Crystal, Symmetry, System, Functional, Remark, Result, lab value
hexagonal Y6NiSiGe, "P-6, no. 174", -, LAK, -, D(E) averaged from about 0.4 eV below to about 0.4 eV above EF 1.148 states/eV per atom, -
trigonal Na3Ba3SbBi2, "P31m, no. 157", "neutral oxygen interstitial (O(i)), relative to the pure elements, supercell of 27 atoms", revTPSS, doubtful: it includes the strain energy of another functional's geometry, ΔEf -2.4 eV, -
NiTa2O6, P42/mnm, -, r2SCAN+rVV10, -, maximum site-projected spin moment 1.690 μB, "ordered moment = 1.6 μB (for Ni, 1.5 K, neutron powder diffraction)"
rhombohedral Zr6RuIn, "R-3, no. 148", -, GGA-PBEsol, -, bulk modulus B 106 GPa, -
chalcopyrite ZnGeP2, I-42d, "W substituting for Ge, 1 in 10", DD-RSH-CAM, doubtful, calculated largest gap near EF 0.855 eV, "undoped ZnGeP2 (chalcopyrite, I-42d): band gap = 2.2 eV (298 K)"
trigonal In3AlP2As2, "P3m1, no. 156", "neutral missing arsenic atom (VAs) (next to 4 In), relative to the pure elements, supercell of 32 atoms", HSE06 hybrid DFT, doubtful: it includes the strain energy of another functional's geometry, ΔEf 2.5 eV, -
tetragonal Pd8Cu, "I4/mmm, no. 139", -, EAM (force field), -, lowest ω_opt(Γ) (< 0 if imaginary) 107.3 cm⁻¹, -
tetragonal Ti8Ta (100), "I4/mmm, no. 139", 8.7-Å-thick slab, HSE06 hybrid DFT, -, D(E) averaged from about 0.2 eV below to about 0.2 eV above EF 0.817 states/eV per atom, -